## VReB4 (11-20) (P-6m2, #187), 7.1 Å film
MACE-MPA-0 (machine-learned potential) results
surface energy: 2.8 J/m²

## ordered W0.75Mo0.25O3 (P4, #75), neutral tungsten-site vacancy (V_{W}) (site 2 of 3), 32-atom cell, from the pure elements
DFT-PBEsol results
formation energy: 17.4 eV

## NaBiS2 (R-3m), (11-20) surface, 8.0 Å film
DFT (LDA) results
calculated band gap: 1.6 eV
measured: NaBiS2 (alloy, Fm-3m): band gap 1.4 eV (nanostructure, optical absorption)

## ordered Sn0.125Si0.875 (Fmm2, #42)
r2SCANh results
calculated band gap: 1.1 eV

## Ti4CN3 (110) (P4/mmm, #123), 10.6 Å film
DFT-PBEsol results
mean distance to the nearest neighbour: 2.062 Å
distance between the film's outermost nuclei: 8.652 Å
shortest distance between two atoms: 1.986 Å

## alpha-AlF3 (R-3c, #167)
rVV10 results
volume: 11 Å³ per atom
measured: volume 10.90 Å³/atom (diffraction)

## TaSi3C4 (P3m1, #156)
PET-OMat-S (machine-learned potential) results
shear modulus (Hill average): 115.1 GPa
Young's modulus (Hill average): 289.5 GPa
elastic constant C11: 398.8 GPa
elastic constant C12: 108.6 GPa
elastic constant C13: 80.87 GPa
elastic constant C33: 452.6 GPa

## CdHgBeZnS4 (Cm, #8)
DFT (r2SCAN) results
density: 5.086 g/cm³
mean distance to the nearest neighbour: 2.303 Å
lattice constant a: 6.685 Å
lattice constant b: 11.58 Å
lattice constant c: 13.05 Å
β of the conventional cell: 90.10 °

## Sc3Cd2AgSn3 (Amm2, #38)
DFT-PBEsol results
formation energy: -0.4 eV per atom

## CoNi (P4/mmm, #123)
DFT-PBEsol results
density of states within about 0.2 eV of the Fermi level: 1.167 states/eV per atom
spin polarisation near the Fermi level: -72.98 %
largest spin moment on one atom: 1.734 μB
measured: CoNi (alloy, Fm-3m): ordered moment 1.8 μB (for Co, neutron diffuse scattering)

## Sr2Ca2SiGe (Pmn21, #31), substitutional lanthanum impurity at the calcium site (La_{Ca}) (next to 1 Ge and 3 Si), 1 in 8
DFT-PBEsol results
lattice constant a: 4.918 Å
lattice constant b: 7.978 Å
lattice constant c: 9.084 Å
mean distance from the doped site to its 4 nearest neighbours: 3.034 Å
change in volume per atom: 0.421 %

## Cr2GaC MAX phase (10-10), 7.4 Å film
MACE-MPA-0 (machine-learned potential) results
surface energy: 2.4 J/m²

## Ni, film with its surfaces parallel to the (11-20) planes, about 8 Å thick, with Fe for the outermost Ni
DFT (LDA) results
work function: 3.8 eV

## BiSbS3 (Cm), sheet, 1 layer
DFT (LDA) results
remark: doubtful
electron affinity: 5.4 eV

## SrCaSi (Pnma)
PET-OMAD-S (machine-learned potential) results
formation energy: -0.5 eV per atom

## TaP (11-20) (P-6m2, #187), 11.5 Å film
DFT (r2SCAN) results
remark: doubtful: it includes the strain energy of another functional's geometry
surface energy: 2.7 J/m²